Within r2SCAN+D3(BJ)-ATM, rhombohedral As₄Te₂S (R3̄m) is found to have an E_form of -0.01 eV atom⁻¹.
Within DFT (PBEsol), trigonal PbCdS₂ (P3m1) (on the lattice of PbCdSe2) (remark: doubtful: a control may not isolate what it is meant to, or may not be quite as described) is found to have a directionally averaged hole effective mass (harmonic mean) of 0.857 m_e.
tetragonal Hf₃VNi₄ (P4/mmm) was studied in DFT (PBEsol), where its Poisson's ratio (Voigt–Reuss–Hill average) equals 0.393, its longitudinal sound velocity vl (polycrystalline) equals 4.335 km/s, its transverse acoustic velocity vT in polycrystalline form equals 1.822 km/s and its θD from elastic constants equals 251.2 K.
Within HSE06+D3, triclinic C₁₆H₁₂N₈Se₂ (P1̄) (at 1.5 GPa) is found to have a length of lattice vector a of 5.422 Å, a b-axis lattice constant of 7.357 Å, a length of lattice vector c of 9.650 Å, a ρ of 2.106 g/cm³, a mean nearest-neighbour distance of 1.192 Å and a shortest bond length from H to its first coordination sphere of 1.028 Å.
rhombohedral AgNi₂IO₆ (R3) (+2% biaxial strain in the (0001) plane) was studied in DFT (r2SCAN) (remark: not the ground state), where its calculated band-gap energy equals 0.60 eV.
Within PET-OMat-S (machine-learned potential), tetragonal CrMg₂AuN (P4/mmm) (remark: not the ground state) is found to have a shear modulus (VRH average) of 52.90 GPa, a modulus of elasticity (Hill average) of 131.3 GPa, a C11 of 136.0 GPa, a C12 of 19.16 GPa, a C13 of 71.96 GPa and a C33 of 229.7 GPa.
Within hybrid DFT (HSE06), tetragonal Ag₆PNbS₈ (P4̄m2) is found to have an E_form of -0.40 eV atom⁻¹.
SrNiHgGa2 (P4/mmm) was studied in WC, where its electronic DOS in a window of about ±0.2 eV centered on the Fermi energy equals 0.560 states/eV per atom.
Within DFT (r2SCAN), Ti3Co2PdSi3 (Amm2) is found to have an optical reflectivity at a wavelength of 589 nm of 54.11 %, a n(589 nm) of 3.433, a n(193 nm) of 1.920 and a 193 nm extinction coefficient of 1.911.
Within r2SCAN+D3(BJ), monoclinic C₆H₆BrN (P2₁/m) (at 6 GPa) is found to have a CBM effective mass of 2.55 m_e.
In experiments on unstrained Rh (Fm-3m), the volume is 13.75 Å³/atom (diffraction). Within hybrid DFT (HSE06), fcc rhodium (-1.2% uniaxial strain along [111]) is found to have an average volume per atom of 13.4 A^3/atom.
Within DFT (r2SCAN), hcp Cu (P63/mmc) (+4.5% biaxial strain in the (0001) plane) is found to have an εzz (z normal to the (0001) plane) of -3.179 %.
Within MACE-MPA-0 (machine-learned potential), In2Ga2PAsSb2 (Amm2) is found to have an E_form of -0.18 eV atom⁻¹.
Within r2SCAN+D3(BJ), C3H3IO2 (Cmce) is found to have a CBM effective mass of 1.95 m_e.
Within PBEsol+DMFT, hexagonal FeMg₆Ge₂ (P6̄2m) (-4.5% biaxial strain in the (11-20) plane) is found to have a maximum long-time d-shell magnetic moment in the paramagnetic phase of 1.590 μ_B, a maximum short-time (τ = 0) d-shell moment of 2.099 μ_B and an effective mass enhancement of 3.787.
Measurements on GeS (Pnma) find a volume of 20.48 Å³/atom (diffraction). cubic GeS (germanium monosulfide) (F4̄3m) was studied in rev-vdW-DF2, where its average volume per atom equals 27.8 A^3/atom.
Within MACE-MPA-0 (machine-learned potential), tetragonal RbCuC₂ (P4₂/mmc) is found to have an E_form of 0.19 eV atom⁻¹.
Within DFT (PBEsol), cubic RaSrCaFeO₆ (F4̄3m) is found to have a frequency of the lowest Γ-point optical mode (negative values denote imaginary frequencies) of -47.66 cm⁻¹.
Within PET-OMAD-S (machine-learned potential), trigonal Ti₂CoPd₂Si₄ (P3̄m1) (+1.6% uniaxial strain along [11-20]) is found to have an average volume per atom of 15.4 A^3/atom.
orthorhombic Ag₅Sn (Amm2) was studied in DFT (r2SCAN), where its ρ equals 9.859 g/cm³, its mean nearest-neighbour distance equals 2.895 Å, its length of lattice vector a equals 4.778 Å, its b-axis lattice constant equals 3.061 Å, its length of lattice vector c equals 15.16 Å and its mean distance d_avg of the 12 nearest atoms from the Sn site equals 2.995 Å.
Within DFT (r2SCAN), Ba3ScRu2O9 (P-3m1) is found to have an electronic DOS in a window of about ±0.4 eV centered on the Fermi energy of 0.467 states/eV per atom and a largest on-site spin moment of 1.513 μ_B.
orthorhombic Fe₂CoB₂ (Immm) (at 15 GPa) was studied in PBEsol+DMFT, where its maximum long-time d-shell magnetic moment in the paramagnetic phase equals 0.739 μ_B, its maximum short-time (τ = 0) d-shell moment equals 1.873 μ_B and its effective mass enhancement equals 1.850.
monoclinic C₂₄H₁₆S₂ (P2₁) was studied in rVV10, where its shortest bond length from S to its first coordination sphere equals 1.746 Å and its distance from S to its farthest first-shell neighbor equals 1.775 Å.
Within DFT (PBEsol), tetragonal CdPb₄S₅ (I4/mmm) (remark: without LO-TO splitting) is found to have a highest phonon wavenumber at q = 0 (without LO–TO splitting) of 278 cm⁻¹.
Al5GaN5As (P1) (+1.2% biaxial strain in the (001) plane) was studied in DFT (r2SCAN), where its CBM effective mass equals 0.26 m_e.
trigonal CaBeNH (P3m1) was studied in SevenNet-0 (machine-learned potential) (remark: without LO-TO splitting), where its highest phonon wavenumber at q = 0 (without LO–TO splitting) equals 1334 cm⁻¹.
Within PET-OMat-S (machine-learned potential), orthorhombic PuSi₂ (plutonium disilicide) (Cmmm) is found to have a bulk elastic modulus of 80 GPa.
orthorhombic Eu₄MgZn₃Ge₄ (Imm2) was studied in SevenNet-0 (machine-learned potential), where its frequency of the lowest Γ-point optical mode (negative values denote imaginary frequencies) equals -56.86 cm⁻¹.
trigonal TiNb₂S₂Se₄ (P3m1) was studied in HSE06+D3(BJ), where its electronic DOS in a window of about ±0.2 eV centered on the Fermi energy equals 0.431 states/eV per atom.
Measurements on unstrained MgSe (zincblende, F-43m) find a band gap of 4.0 eV. zinc-blende magnesium selenide (+1.5% biaxial strain in the (001) plane) was studied in hybrid DFT (HSE06), where its calculated Eg^dir equals 3.531 eV, its median optical excitation energy equals 7.327 eV, its strain energy per atom equals 1.624 meV/atom and its mean in-plane normal stress in the tension-positive convention equals 0.671 GPa.
monoclinic B₂S₂O₉ (C2) (at 6 GPa) was studied in rev-vdW-DF2, where its average volume per atom equals 9.5 A^3/atom.
Within DFT (r2SCAN), triclinic MnFeAu₄Pd₃ (P1̄) (P-1 order with 67% unlike pairs) is found to have an electronic DOS in a window of about ±0.4 eV centered on the Fermi energy of 0.471 states/eV per atom, a spin polarization ratio near the Fermi energy of -38.44 %, a largest on-site spin moment of 4.317 μ_B and a total-energy difference E − E(ordered Cm) of -0.665 meV/atom.